DFT results

In experiments on SrFeO3 (Pm-3m), the ordered moment is 2.7 μB (cubic perovskite, for Fe, 77 K, stoichiometric, helical order).
Task: estimate the PBE result for cubic perovskite SrFeO3.
Answer: average DOS within approximately ±0.4 eV of the Fermi level 0.247 states/eV per atom, DOS spin polarization near EF -29.00 % and largest atomic spin magnetic moment 2.912 μB

Q: What does PBEsol give for P1 Pd1 Te1(010) (Cm) (7.3 Å film)?
A: The E_vac − EF is 4.64 eV.

Task: estimate the rev-vdW-DF2 result for a sheet of B2O3 (R-3c) (2 layers).
Answer: ionization potential (IP) 7.32 eV

Task: estimate the optB88-vdW result for Ir1 La1 P1(110) (I41md) (7.3 Å film).
Answer: E_vac − EF 3.69 eV

Q: What does LDA give for Ag1 Al5 (P2/m)?
A: The volume is 15.9 Å³/atom.

When RbF (Fm-3m) is measured, the optical gap is 9.5 eV (lowest absorption peak).
Q: What does PBE+D3 give for rock salt RbF?
A: The theoretical E_gap is 5.60 eV.

Task: estimate the PW91 result for substitutional bismuth on the germanium site (BiGe) in rutile GeO2 (P42/mnm) (1 in 8) (remark: doubtful).
Answer: total spin moment ms of the cell 0.000 μB and largest atomic spin magnetic moment 0.000 μB

Task: estimate the rev-vdW-DF2 result for Mg1 N6 Si3 Zn2 (Cm).
Answer: average electron effective mass 0.25 mₑ

Q: What does HSE06@PBE give for the (100) surface of In2GaP3 (I-4m2) (6.1 Å film)?
A: The electron affinity is 4.56 eV.

Q: What does PBEsol give for Al2 As1 Ga1 Sr1 (P3m1)?
A: The volume is 23.2 Å³/atom.

Q: What does PBEsol give for TiRuO4 (Cmmm)?
A: The average DOS within approximately ±0.2 eV of the Fermi level is 0.561 states/eV per atom, the DOS spin polarization near EF is -36.36 % and the largest atomic spin magnetic moment is 0.612 μB.

Q: What does SCAN give for a 2D sheet of alpha-GeSe (Pnma) (1 layer) (remark: doubtful)?
A: The average electron effective mass is 0.18 mₑ.

When Al1 O3 Y1 (GdFeO3-type perovskite, Pnma) is measured, the bulk modulus is 192 GPa (isothermal, from high-pressure compression).
Task: estimate the SevenNet-l3i5 (machine-learned potential) result for Al1 O3 Y1 (R32).
Answer: K0 163 GPa

Task: estimate the LDA result for Al5 In1 N6(10-10) (P31m) (9.6 Å film).
Answer: ionization potential (IP) 6.28 eV

Q: What does PBEsol+D3(BJ)+U give for substitutional silver on the cadmium site (AgCd) in Cd1 Hg1 S1 Te1 (R3m) (1 in 7) (remark: doubtful)?
A: The total spin moment ms of the cell is 0.002 μB and the largest atomic spin magnetic moment is 0.000 μB.

Q: What does LDA give for a 2D sheet of Mo1 O6 W1 (Pm) (1 layer)?
A: The theoretical minimum direct band gap is 2.084 eV.

Task: estimate the r2SCAN result for La1 Li1 O4 V1(100) (P4/nmm) (7.6 Å film).
Answer: magnetic moment per atom 0.14 μ_B/atom

Q: What does PBEsol give for Mn2 S3 Zn1(001) (Immm) (16.0 Å film) (remark: not the ground state)?
A: The magnetic moment per atom is 1.45 μ_B/atom.

Experimentally, CrSi2 (P6222) has a work function of 3.9 eV (approximate mid-value of reported values).
Task: estimate the LAK result for C40 CrSi2(0001) (10.5 Å film) (remark: doubtful).
Answer: E_vac − EF 4.14 eV

In experiments on B1 Ti1 (Pnma), a = 6.12, b = 3.06, c = 4.56 Å (diffraction, on the paper's own axes).
Task: estimate the r2SCAN result for B1 Ti1 (Pnma).
Answer: unit-cell parameter a 6.104 Å, b-axis lattice constant 3.047 Å and unit-cell parameter c 4.556 Å

Task: estimate the r2SCAN result for neutral tellurium on the copper site (TeCu) in Cu2 Na2 O6 Te1 (C2/m) (33-atom cell) (remark: doubtful: the moment doesn't fit the electron count, so bands are partly filled on this k-mesh).
Answer: total spin moment ms of the cell 0.569 μB and largest atomic spin magnetic moment 0.591 μB

Q: What does PBEsol give for Th2 Zn1 (I4/mcm)?
A: The ΔHf is -0.14 eV atom⁻¹.

Q: What does RPBE give for Ca1 Mn1 Si1(100) (P4/nmm) (9.8 Å film)?
A: The magnetic moment per atom is 0.80 μ_B/atom.

Task: estimate the PBE result for As2 Ga3 P1(100) (Imm2) (3.9 Å film).
Answer: theoretical minimum direct band gap 1.848 eV